Calculated properties

Crystal & Space group & System & Theory & Result & experimental value \\
\hline
Rb2HgBeF6 & Fm-3m & - & HSE06 hybrid DFT & calculated minimum direct band gap 4.65 eV & - \\
cesium manganese palladium chloride (Cs$_2$MnPdCl$_6$) & P4/mmm & transition: Néel & PBE force theorem, mean field & mean-field Néel temperature from the magnetic force theorem 559 K & - \\
NiAs-type barium oxide & P6$_3$/mmc & - & HSEsol & calculated minimum direct band gap 3.73 eV; density 6.45 g cm⁻³ & BaO (NaCl type, Fm-3m): smallest direct gap 3.98 eV (single crystal, 2 K, direct gap at X point); BaO (rock salt, Fm-3m): density 5.992 g/cm³ (298 K, X-ray density) \\
lithium cobalt oxide (LiCo$_3$O$_5$) & P$\bar{1}$ & - & r2SCAN+U & E$_f$ -1.4 eV atom⁻¹ & - \\
bismuth gold sulfide (BiAuS$_2$) & R$\bar{3}$m & - & HSE06 hybrid DFT & calculated VBM–CBM gap 0.3 eV & - \\
Li-Mg compound Li$_{12}$Mg$_{17}$ & I$\bar{4}$3m & - & r2SCAN meta-GGA & E$_f$ 0.0 eV atom⁻¹ & - \\
AlPS$_4$ (aluminum thiophosphate) & P$\bar{4}$2c & - & r2SCAN meta-GGA & volume 26 Å3/atom & AlPS4 (P222): volume 23.99 Å³/atom (diffraction) \\
Y-Cu-Be compound YCu$_2$Be$_3$ & P6/mmm & - & r2SCAN meta-GGA & K$_0$ 113 GPa & - \\
cesium barium tantalum telluride (CsBaTaTe$_4$) & P2$_1$/m & - & DFT (PBE) & magnetic moment 0.0 μ_B/atom & - \\
RaMn2ThO6 & P4/mmm & - & r2SCAN meta-GGA & highest magnetic moment on any atom 3.35 Bohr magnetons; J$_s$ 0.75 T; magnitude of the spin polarization at the Fermi level 100 %; energy change from FM to the most stable non-FM ordering 9 meV per magnetic atom & - \\
Ta3B8 & P6/mmm & - & r2SCAN meta-GGA & volume 10 Å3/atom & - \\
Ag-Zr-In compound Ag$_2$ZrIn & Fm$\bar{3}$m & - & r2SCAN meta-GGA & K$_0$ 115 GPa & - \\
CdTe (cadmium telluride) & Pm$\bar{3}$n & - & r2SCAN+rVV10 & magnetic moment 0.0 μ_B/atom & - \\
potassium manganese gold bromide (K$_2$MnAuBr$_6$) & P2$_1$/c & - & r2SCAN+U & magnetic moment 0.4 μ_B/atom & - \\
BaV(PO$_4$)$_2$ & C2/m & - & r2SCAN+rVV10 & K$_0$ 71 GPa & - \\
silver phosphide (Ag$_3$P$_{11}$) & Cm & - & DFT (PBE) & calculated minimum direct band gap 1.18 eV & - \\